DFT results

r2SCAN meta-GGA gives SnSi2Ge3 in P3m1 (uniaxial strain ε = -1% along [0001]) an atomic volume of 23.5 Å³ per atom.
DFT (PBEsol) gives TaYO4 in Pmma an atomic volume of 21.9 Å³ per atom. Experiment gives TaYO4 (P2/c) a volume of 12.22 Å³/atom (diffraction).
Stillinger-Weber (force field) gives ZnHgCdSe3 in P3m1 an atomic volume of 26.0 Å³ per atom.
rVV10 predicts that ScGe2SbTe5 in P3m1 has an atomic volume of 30.5 Å³ per atom.
PBE+D3(BJ) predicts that TiZrHf2S8 in P2/m (ε_biax = -3% in the (001) plane) has an atomic volume of 19.7 Å³ per atom.
r2SCAN meta-GGA gives ZrO2 in P42/nmc (external pressure of 3 GPa) an atomic volume of 11.1 Å³ per atom. As measured, ZrO2 (P42/nmc) at ambient pressure has a volume of 11.13 Å³/atom (diffraction).
DFT (PBEsol) predicts that Si3C in R3m (external pressure of 10 GPa) has an atomic volume of 13.1 Å³ per atom.
r2SCAN meta-GGA predicts that LiAgO in P4/mmm (external pressure of 2.5 GPa) has an atomic volume of 11.5 Å³ per atom.